{"compound": "TiO", "system": "(10-11) film, about 7 Å thick, with N for the outermost O", "method": "r2SCAN", "calculated VBM–CBM gap [eV]": 0.0}
{"compound": "YAlO3 (yttrium orthoaluminate)", "space_group": "No. 167", "system": "(11-20) surface, t_film = 5.3 Å", "method": "PBEsol", "calculated VBM–CBM gap [eV]": 4.0}
{"compound": "Hf2N2O", "space_group": "No. 12", "method": "PBE", "calculated VBM–CBM gap [eV]": 2.0}
{"compound": "MgCo2O4 (magnesium cobaltite)", "space_group": "No. 63", "method": "HSEsol", "calculated VBM–CBM gap [eV]": 2.8}
{"compound": "Al2AsP", "space_group": "No. 115", "method": "RPBE", "calculated VBM–CBM gap [eV]": 1.3}
{"compound": "InGaO3", "space_group": "No. 146", "method": "LDA", "calculated VBM–CBM gap [eV]": 1.6, "experiment": "InGaO3 (β-Ga2O3 type, C2/m): band gap 3.3 eV (approximate)"}
{"compound": "BiSbTeSe2", "system": "sheet", "method": "PBE", "calculated VBM–CBM gap [eV]": 0.6}
{"compound": "PbCdSeTe(11-20) slab", "space_group": "No. 160", "system": "t_film = 6.5 Å", "method": "HSE06@PBE", "calculated VBM–CBM gap [eV]": 2.2}
{"compound": "MoWS4", "system": "nanosheet", "method": "PBE", "calculated VBM–CBM gap [eV]": 1.8}
{"compound": "CsKGeF6", "space_group": "P3m1", "method": "HSE06@PBE", "calculated VBM–CBM gap [eV]": 8.3}
{"compound": "NaYF4 (sodium yttrium fluoride)", "space_group": "No. 166", "system": "(11-20) surface, t_film = 3.8 Å", "method": "WC", "calculated VBM–CBM gap [eV]": 6.7}
{"compound": "InGaSe3", "space_group": "R3m", "system": "sheet, 1 layer", "method": "HSE06", "calculated VBM–CBM gap [eV]": 1.2}
{"compound": "K3TaNb2O9", "space_group": "No. 38", "method": "PBE", "calculated VBM–CBM gap [eV]": 2.1}
{"compound": "SrCl2 (strontium chloride)", "space_group": "No. 58", "system": "(100) surface, t_film = 13.2 Å", "method": "HSE06@PBE", "calculated VBM–CBM gap [eV]": 6.4, "experiment": "bulk SrCl2 (Fm-3m): band gap 7.5 eV"}
{"compound": "HfZrO4 (HZO)", "space_group": "No. 59", "system": "(010) surface, t_film = 3.6 Å", "method": "HSE06@PBE", "calculated VBM–CBM gap [eV]": 5.5}
{"compound": "RuCuAl4", "space_group": "R-3m", "system": "(11-20) surface, 8.1 Å film", "method": "PBE", "calculated VBM–CBM gap [eV]": 0.0}
{"compound": "CaCl2 (calcium chloride)", "space_group": "No. 225", "system": "(111) surface, t_film = 15.3 Å", "method": "PW91", "calculated VBM–CBM gap [eV]": 5.0, "experiment": "bulk CaCl2 (Pnnm): band gap 10.5 eV (single crystal, XPS and quantum yield)"}
{"compound": "Sn3Si(110) slab", "space_group": "No. 122", "system": "t_film = 5.6 Å", "method": "PBEsol", "calculated VBM–CBM gap [eV]": 0.0}
{"compound": "zinc-blende cadmium selenide(110) slab", "space_group": "No. 216", "system": "t_film = 13.1 Å", "method": "HSE06", "calculated VBM–CBM gap [eV]": 2.0, "experiment": "bulk CdSe (zincblende, F-43m): band gap 1.7 eV (300 K)"}
{"compound": "SnZnSSe", "space_group": "No. 160", "method": "LDA", "calculated VBM–CBM gap [eV]": 0.8}
{"compound": "CdZnO2(11-20) slab", "space_group": "No. 156", "system": "t_film = 16.8 Å", "method": "r2SCAN", "calculated VBM–CBM gap [eV]": 0.8}
{"compound": "FeOCl (iron oxychloride)", "space_group": "No. 59", "method": "LDA", "remark": "not the ground state", "calculated VBM–CBM gap [eV]": 0.0, "experiment": "band gap 1.9 eV"}
{"compound": "InTe (indium monotelluride)", "space_group": "No. 187", "system": "nanosheet, 3-layer", "method": "GLLB-SC", "calculated VBM–CBM gap [eV]": 1.2, "experiment": "InTe (P63/mmc): band gap 1.8 eV (film, 2 layers, scanning tunnelling spectroscopy)"}
{"compound": "Na2CuAgCo4O8", "space_group": "P-1", "method": "HSE06", "calculated VBM–CBM gap [eV]": 2.5}